Within PET-MAD-S 1.6 (machine-learned potential), Mg3BN3 (P4/mmm) (+0.75% biaxial strain parallel to (100)) is found to have a V/N of 11 A^3/atom. Experimentally, unstrained Mg3BN3 (P63/mmc) has a volume of 12.46 Å³/atom (diffraction).
Within GFN1-xTB (tight binding), epsilon-TiO (-0.75% biaxial strain parallel to (0001)) is found to have a V/N of 10 A^3/atom. As measured, unstrained TiO (Fm-3m) has a volume of 9.11 Å³/atom (diffraction).